crystal & symmetry & case & lab value & functional & remark & result \\
\hline
ordered YSc$_{0.5}$In$_{0.5}$N$_{2}$ & I4/mmm & (100) facet, t$_{film}$ = 4.8 Å & - & PBE0 & - & theoretical E$_{gap}$ 2.03 eV \\
YInAlN3 & P3m1 & Ti substituting for Al, 1 in 9 & - & PBE0+D3(BJ) & doubtful & net spin magnetization integrated over the cell 1 μB; maximum site-projected spin moment 0.638 μB \\
LiLu$_{2}$Pt & Fm$\bar{3}$m & (110) facet, t$_{film}$ = 4.8 Å & - & DFT-PBEsol & - & mean density of states in a window of roughly ±0.2 eV centred on E$_{F}$ 1.126 states/eV per atom \\
Ge$_{2}$Si & Pmn2$_{1}$ & - & - & DFT (LDA) & - & length of lattice vector a 3.930 angstrom; lattice constant b 11.78 angstrom; lattice constant c 5.535 angstrom \\
WIrO$_{4}$ & Cmmm & substitutional Ta impurity at the W site (Ta$_{W}$), sublattice concentration 1/4 & - & DFT-PBE & - & length of lattice vector a 6.609 angstrom; lattice constant b 6.760 angstrom; lattice constant c 3.063 angstrom; doped-site bond distance d$_{avg}$, averaged over the 6 nearest neighbours 2.017 angstrom; ΔV/V (per-atom volumes) 0.600 % \\
Ti$_{2}$AgCu & P4mm & (110) facet, t$_{film}$ = 4.5 Å & - & DFT-PBE & - & theoretical E$_{gap}$ 0.00 eV \\
ordered Ga$_{0.75}$Al$_{0.25}$N & P$\bar{4}$3m & neutral antisite Ga on the Al sublattice (Ga$_{Al}$), supercell size: 32 atoms, reference: pure elements & - & DFT-PBEsol & - & formation energy 1.75 eV \\
α-elemental iron & - & substitutional Ni (Ni$_{Fe}$), sublattice concentration 1/32 & - & DFT-PBEsol & - & mean density of states in a window of roughly ±0.4 eV centred on E$_{F}$ 0.969 states/eV per atom; spin polarization P close to the Fermi level 23.73 %; net spin magnetization integrated over the cell 67.2 μB; maximum site-projected spin moment 2.224 μB \\
CoFe & P$\bar{3}$m1 & substitutional Ni impurity at the Co site (Ni$_{Co}$), 25% Ni-doped, under +1.5% (0001) epitaxial strain & - & DFT-PBEsol & not the ground state; doubtful: the cell may not be fully relaxed & lattice constant c 7.729 angstrom; doped-site bond distance d$_{avg}$, averaged over the 12 nearest neighbours 2.470 angstrom; ΔV/V (per-atom volumes) 0.645 % \\
Ta$_{3}$Mo$_{2}$C$_{5}$ & C2/m & substitutional Zr impurity at the Ta site (Zr$_{Ta}$) (site 1 of 2), sublattice concentration 1/9 & - & DFT (LDA) & - & mean density of states in a window of roughly ±0.4 eV centred on E$_{F}$ 0.352 states/eV per atom \\
Ti$_{3}$C$_{2}$Si & P6$_{3}$/mmc & substitutional Al impurity at the Si site (Al$_{Si}$), sublattice concentration 1/8 & - & DFT (r2SCAN) & - & substitution energy 0.29 eV \\
3R-molybdenum(IV) selenide & - & - & MoSe2 (phase not stated): hole mass 0.67 m_e (monolayer, spin-resolved, lighter of two spin-split valence bands) & GLLB-SC & - & direction-averaged hole mass m$_{h}$ (harmonic mean) 0.915 m₀ \\
ordered Ge$_{0.25}$Si$_{0.75}$O$_{2}$ & C2 & neutral Li in an interstitial position (Li$_{i}$), supercell size: 24 atoms, reference: pure elements & - & LAK & doubtful: it includes the strain energy of another functional's geometry & formation energy 0.11 eV \\
CsGaS$_{2}$-mC16 & - & - & volume 30.83 Å³/atom (diffraction) & DFT-PBE & - & mean atomic volume 33.1 Å^3/atom \\
wurtzite ZnSe & P63mc & - & band gap 2.8 eV (wurtzite, 0 K, direct) & HSE06@PBE & - & theoretical largest eigenvalue gap in the neighborhood of the Fermi level 2.400 eV; theoretical energy gap between occupied and unoccupied states 2.400 eV \\
MnPtSb & F$\bar{4}$3m & neutral vacancy on the Mn sublattice (V$_{Mn}$), supercell size: 24 atoms, reference: pure elements & - & DFT (r2SCAN) & doubtful: it includes the strain energy of another functional's geometry & formation energy 1.76 eV \\
monoclinic AlGaO3 & C2/m & (100) surface, 5.9 Å film & AlGaO3 (alloy, R-3c): band gap 6.45 eV (film, XPS energy-loss onset) & HSE06@PBE & - & theoretical E$_{g}$^dir 5.033 eV \\
TaS2 & - & Sc substituting for Ta in a sheet, under +4% of biaxial strain in its plane, 1 in 12 & - & DFT-PBE & - & theoretical energy gap between occupied and unoccupied states 0.000 eV \\
PtSnS & P2$_{1}$3 & (001) facet, t$_{film}$ = 6.1 Å & - & hybrid DFT (HSE06) & - & E$_{vac}$ − E$_{VBM}$ 5.84 eV \\
testibiopalladite (PdSbTe) & - & (001) facet, t$_{film}$ = 13.3 Å & - & DFT-PBE & - & mean density of states in a window of roughly ±0.2 eV centred on E$_{F}$ 0.448 states/eV per atom \\
PtNiSi$_{2}$ & P4mm & (110) facet, t$_{film}$ = 9.2 Å & - & DFT (LDA) & doubtful: it includes the strain energy of another functional's geometry & specific surface energy 1.03 J/m² \\
IrNiGe$_{2}$ & P2$_{1}$/m & (010) facet, t$_{film}$ = 5.4 Å & - & DFT (r2SCAN) & doubtful: it includes the strain energy of another functional's geometry & specific surface energy 1.69 J/m² \\
HfTaSe$_{3}$Te & Pm & neutral vacancy on the Se sublattice (V$_{Se}$) (site 4 of 6), periodic cell with 24 atoms & - & r2SCAN+D3(BJ) & - & mean density of states in a window of roughly ±0.4 eV centred on E$_{F}$ 0.474 states/eV per atom \\
zinc-blende SiGe & F-43m & (110) surface, 6.0 Å film, hydrogen-capped & - & HSE06@PBE & - & theoretical E$_{g}$^dir 2.174 eV \\
CsCl-type RbI & Pm-3m & Ba substituting for Rb, 1 in 16 & - & DFT-PBE & doubtful & net spin magnetization integrated over the cell 0.250 μB; maximum site-projected spin moment 0.253 μB \\
Cd$_{2}$AsPSe$_{6}$ & - & atomically thin sheet & - & DFT (LDA) & - & theoretical largest eigenvalue gap in the neighborhood of the Fermi level 1.014 eV; theoretical energy gap between occupied and unoccupied states 1.014 eV \\
monoclinic zirconium oxide & - & (001) facet, t$_{film}$ = 5.2 Å & - & DFT-PBEsol & - & average nearest-neighbor distance ⟨d$_{NN}$⟩ 1.986 angstrom; separation of the film's two opposite outermost atomic planes 4.470 angstrom; separation of the closest pair of atoms 1.972 angstrom \\
GaSb & - & (10-10) film, about 8 Å thick, with P for the outermost Sb & - & PBE0@PBE & - & EA 4.09 eV \\
wurtzite indium mononitride & P6$_{3}$mc & (10$\bar{1}$0) facet, t$_{film}$ = 9.3 Å & - & hybrid DFT (HSE06) & - & E$_{vac}$ − E$_{VBM}$ 5.70 eV \\
Hf$_{2}$ZrSe$_{6}$ & P$\bar{3}$1m & atomically thin sheet, 1 ML & - & r2SCAN+D3(BJ)-ATM & - & E$_{vac}$ − E$_{VBM}$ 5.93 eV \\
rock-salt TiN & Fm-3m & (110) surface, 7.5 Å film & - & DFT-PBEsol & doubtful: it includes the strain energy of another functional's geometry & specific surface energy 2.99 J/m² \\
ordered Cd$_{0.25}$Zn$_{0.75}$S$_{0.75}$Se$_{0.25}$ & P3m1 & substitutional Mg impurity at the Zn site (Mg$_{Zn}$) (next to 4 S), ε$_{biaxial}$ = +3%, strain plane (0001) in the ordered-cell basis, doping level 1/12 & - & SevenNet-0 (machine-learned potential) & - & substitution energy -1.27 eV \\